Sc2Se3, sheet, two layers, parallel, Se over Sc; HSE06+D3; valence band maximum below the vacuum level: 6.97 eV
monoclinic Ag2Zn2InGa (Pm, #6); r²SCAN; c: 6.598 angstrom; crystal density: 8.298 g/cm^3; average nearest-neighbor distance ⟨d_NN⟩: 2.730 angstrom; lattice angle β of the conventional cell: 91.64 °; mean bond length at the Zn site for 12-fold coordination: 2.916 angstrom
CuF2 (P42/mnm); r²SCAN; ΔH_f: -1.82 eV per atom [measured: CuF2 (P21/c): formation enthalpy -545.5 kJ/mol (single crystal, 298.15 K)]
orthorhombic ordered Mg2.5Cd2.5Y (Pmma, #51), 2/2 SL; PBEsol; calculated VBM–CBM gap: 0.00 eV
tetragonal HfMn2P2 (I4/mmm, #139); vdW-DF-cx; D(E) averaged from about 0.4 eV below to about 0.4 eV above E_F: 0.720 states/eV per atom
orthorhombic AgIn (Pnma, #62); LDA; D(E) averaged from about 0.4 eV below to about 0.4 eV above E_F: 0.323 states/eV per atom
orthorhombic Y2CrFeIn (Pmmm, #47), 1/1 SL; PET-OMat-S (machine-learned potential); volume: 21.7 A^3/atom
orthorhombic Pt2Rh2CuAl3 (Pmmm, #47), 3/3 SL; PBEsol; D(E) averaged from about 0.4 eV below to about 0.4 eV above E_F: 0.319 states/eV per atom
Co4ZrTiSi4 (Pmmn), 2 + 2 superlattice; BEEF-vdW; ΔH_f: -0.67 eV per atom
monoclinic KSbSTe (P2_1/m, #11); MACE-MPA-0 (machine-learned potential); bulk modulus B: 18 GPa
monoclinic In2Te (C2/m, #12); r²SCAN (remark: doubtful); volume: 30.8 A^3/atom
ZrS (P63/mmc); r²SCAN; volume: 17.7 A^3/atom [measured: ZrS (P4/nmm): volume 19.88 Å³/atom (diffraction)]
trigonal Ag4PtAu (P-3m1, #164), 4/4 SL; PBEsol; ΔH_f: -0.03 eV per atom
tetragonal Na2SrCaSb2 (P-4m2, #115), 2/2 SL; HSE06 (remark: doubtful); electron band mass: 0.53 m_0
trigonal LaScAg2Cd2P4 (P3m1, #156), 2/2 SL; WC (remark: doubtful: it includes the strain energy of another functional's geometry); ΔH_f: -0.61 eV per atom
tetragonal Ta2WMn (P4/mmm, #123); revTPSS (remark: doubtful: it includes the strain energy of another functional's geometry); ΔH_f: -0.14 eV per atom
tetragonal BaCa2SnO (P4/mmm, #123); MACE-MPA-0+D3(BJ) (machine-learned potential); volume: 25.7 A^3/atom
PbCu2O3 (Pmmn); r²SCAN; calculated VBM–CBM gap: 0.00 eV
monoclinic In3GaTeSeS2 (Pm, #6), 3/3 SL; HSE06; calculated VBM–CBM gap: 1.35 eV
AgAuIn4 (P-3m1), 4 + 4 superlattice; HSE06; calculated VBM–CBM gap: 0.00 eV
orthorhombic Au2Al (Pnma, #62); LDA (remark: doubtful: it includes the strain energy of another functional's geometry); ΔH_f: -0.39 eV per atom [measured: Au2Al (γ): formation enthalpy -104.7 kJ/mol]
TaNi3AlGa (Pmmm), 2 + 2 superlattice; PBEsol; ΔH_f: -0.45 eV per atom
Fe6SiGe (Pm-3), 1 + 1 superlattice; LDA; elastic Debye temperature θ_D: 517.7 K
orthorhombic Ca4Pt4ZnCd (Pmmm, #47), 1/1 SL; HSE06; calculated VBM–CBM gap: 0.00 eV
AlB2-type yttrium diboride; SCAN (remark: doubtful: it includes the strain energy of another functional's geometry); ΔH_f: -0.62 eV per atom
trigonal ordered Ta0.5Nb0.5S2 (P-3m1, #164), 2/2 SL; HSE06+D3(BJ); volume: 17.9 A^3/atom
Ta3Rh (Pm-3n); HSE06; D(E) averaged from about 0.4 eV below to about 0.4 eV above E_F: 0.409 states/eV per atom
Mn2Co4SiGe (P4/mmm), 1 + 1 superlattice; PBEsol+DMFT; largest screened d-shell local moment in the paramagnetic phase: 3.370 μ_B; instantaneous d-shell moment (maximum over sites): 3.553 μ_B
NbAu4Ag (P4/mmm); PBEsol; ΔH_f: -0.11 eV per atom
PbO (Pmn21); r2SCAN+rVV10; volume: 18.7 A^3/atom [measured: PbO (P4/nmm): volume 19.83 Å³/atom (295 K, diffraction)]
monoclinic AgAl2S3Br (Cm, #8); MS2; calculated VBM–CBM gap: 2.58 eV
Ti2PSe2, 2D sheet, bilayer, parallel stacking, Se over P; LDA; D(E) averaged from about 0.2 eV below to about 0.2 eV above E_F: 0.417 states/eV per atom